r2SCAN+rVV10 predicts that orthorhombic cadmium telluride (CdTe) (Pnnm) has a V/N of 34.0 Å³/atom. Measurements on CdTe (F-43m) find a volume of 34.01 Å³/atom (diffraction).
DFT-r2SCAN predicts that trigonal dizirconium carbide (Zr2C) (P-3m1) has a V/N of 17.4 Å³/atom.
r2SCAN+U predicts that orthorhombic MnInPO4 (Pna21) has a V/N of 15.4 Å³/atom.
DFT-r2SCAN gives trigonal Hg4Zr11N10 (P-3m1) a V/N of 14.1 Å³/atom.
DFT-r2SCAN predicts that BiZn8Co15S32 (R-3m) has a V/N of 16.2 Å³/atom.
DFT-r2SCAN gives ZnIn2GeN4 (Pna21) a V/N of 13.4 Å³/atom.
DFT-r2SCAN gives tetragonal TaVO4 (I41md) a V/N of 11.0 Å³/atom.
DFT-r2SCAN predicts that rhombohedral Al2Ti5N3 (R-3m) has a V/N of 12.3 Å³/atom.
DFT-r2SCAN gives rhombohedral RbSmS2 (R-3m) a V/N of 28.7 Å³/atom. Measurements on it find a volume of 28.34 Å³/atom (293 K, diffraction).
DFT-r2SCAN predicts that Sr2Cu2ThS5 (C2/m) has a V/N of 22.5 Å³/atom.
DFT-r2SCAN gives Y3Ir2In3 (P-62m) a V/N of 22.9 Å³/atom.
r2SCAN+rVV10 gives hexagonal Ga2TeSe (P-6m2) a V/N of 27.5 Å³/atom.